DFT results

Within PBEsol, orthorhombic ZnSiN2 [Pna21] (remark: doubtful) is found to have a hole effective mass (harmonic mean over directions) of 1.193 m_0.

CrMoO6 [Amm2] was studied in PBE0, where its calculated band gap Eg equals 3.39 eV.

L12 CrPt3 [Pm-3m] was studied in SevenNet-0 (machine-learned potential), where its minimum optical phonon frequency ω_min at the Γ point (imaginary modes negative) equals 69.61 cm^-1.

Within HSEsol, GaScN2 [R-3m] (in the ScAlN2 lattice) is found to have a calculated band gap Eg of 1.86 eV.

LaPd2Ge2 [I4/mmm] (-1.5% uniaxial strain along [001]) was studied in PBEsol, where its DOS within ~0.2 eV of EF equals 0.533 states/eV per atom, its strain energy Es equals 1.474 meV atom⁻¹ and its uniaxial stress (+ tensile, − compressive) equals -1.535 GPa.

Within PBEsol, MgZn [P4/mmm] is found to have a DOS within ~0.2 eV of EF of 0.319 states/eV per atom, a G_Hill of 17.21 GPa, an aggregate Young's modulus Y (VRH) of 46.83 GPa, a second-order elastic constant C11 of 65.39 GPa, a second-order elastic constant C12 of 49.46 GPa and a second-order elastic constant C13 of 54.38 GPa.

cinnabar-type mercuric telluride was studied in GW (G0W0@PBE), where its calculated smallest direct gap equals 0.840 eV. In experiments on HgTe (F-43m), the band gap is 0 eV (a semimetal, at an unstated temperature).

Bi2SSeTe [R3m] (R3m order with 50% unlike pairs) was studied in PBE+D3(BJ), where its energy measured from that of the R3m ordering with an unlike-pair fraction of 100% equals 3.747 meV atom⁻¹.